- intermetallic GdRhTl5 (P4/mmm): DFT-r2SCAN bulk modulus 65 GPa
- TlLaHf2S6 (Pmc21): r²SCAN+rVV10 bulk modulus 80 GPa
- Mg8O7(OH)2 (R-3m): r²SCAN+rVV10 bulk modulus 125 GPa
- Mg2Ni3Be (R-3m): DFT-r2SCAN bulk modulus 126 GPa
- platinum copper silicide (PtCuSi) (Pnma): DFT-r2SCAN bulk modulus 154 GPa
- damiaoite (PtIn2): DFT-r2SCAN bulk modulus 108 GPa
- vanadium ruthenium silicide (V6RuSi) (Pm-3): DFT-r2SCAN bulk modulus 222 GPa
- potassium tungsten molybdenum oxide (KWMoO6) (F-43m): DFT-PBE bulk modulus 201 GPa
- Ni3AlB (Pm-3m): DFT-r2SCAN bulk modulus 196 GPa
- NbMoBe4C4 (P63/mmc): DFT-r2SCAN bulk modulus 264 GPa
- thallium lead fluoride (TlPbF3) (P4/nmm): r²SCAN+rVV10 bulk modulus 32 GPa
- OsSiSe (P21/c): DFT-r2SCAN bulk modulus 166 GPa
- LuB3O6 (P21): DFT-r2SCAN bulk modulus 155 GPa
- europium indium oxide (Eu3InO) (Pm-3m): DFT-r2SCAN bulk modulus 50 GPa
- Na2OsIr3B4 (C2), no spin: DFT-r2SCAN bulk modulus 168 GPa
- V3GaH2 (Ama2): DFT-r2SCAN bulk modulus 181 GPa
- Ca3Mg2Si2B12 (I4/mmm): DFT-r2SCAN bulk modulus 116 GPa
- intermetallic TiVIn2 (P4/mmm), non-spin-polarized: DFT-r2SCAN bulk modulus 117 GPa
- intermetallic La3Co2Sn7 (Cmmm): DFT-PBE bulk modulus 72 GPa
- intermetallic Nb3Ga2 (P4/mbm), non-spin-polarized: DFT-PBE bulk modulus 167 GPa
- BaAgCuO4 (Amm2): r²SCAN+rVV10 bulk modulus 69 GPa
- vanadium chromium boride (VCrB) (Cmcm): DFT-PBE bulk modulus 264 GPa
- ZrBe2 (P6/mmm): DFT-r2SCAN bulk modulus 123 GPa
- sodium bismuth titanate (P4mm): r²SCAN+rVV10 bulk modulus 86 GPa
- KLi2YBi2 (P-3m1): DFT-r2SCAN bulk modulus 25 GPa
- Cs2PdI2Br4 (I4/mmm): r²SCAN+rVV10 bulk modulus 18 GPa
- intermetallic RbCaBi (P4/nmm): r²SCAN+rVV10 bulk modulus 19 GPa
- TbCrB4 (Cmmm): DFT-PBE bulk modulus 209 GPa
- lithium carbide (LiC) (Immm): DFT-PBE bulk modulus 42 GPa [experiment: bulk modulus = 39 GPa (powder, synchrotron XRD in a diamond anvil cell)]
- Lu3Ru9Ge2B4 (P6/mmm): DFT-r2SCAN bulk modulus 219 GPa
- BeMnAl2O6 (Pmn21): r²SCAN+U bulk modulus 217 GPa
- HoSF (P4/nmm): DFT-PBE bulk modulus 109 GPa